First-principles data

DFT (PBE) run on LiCoPO₄ (R3̄, no. 148) finished: largest local spin magnetic moment μ_spin = 2.693 Bohr magnetons [experiment: LiCoPO4 (olivine, Pnma): ordered moment = 3.35 μB (for Co)]
DFT (PBE) run on MgCdSn₂Se₄ (Cmmm, no. 65) finished: cell volume per atom = 25.2 Å3/atom
PET-OMAD-S (machine-learned potential) run on Cd₄SeTe₃ (R3m, no. 160) finished: cell volume per atom = 32.7 Å3/atom
DFT (PBE) run on Y2HfO5 (Cmcm), on the lattice of Y2TiO5 finished: average distance from each atom to its closest neighbor = 2.082 Å, mean bond length between the Hf site and its 2 nearest neighbours = 1.994 Å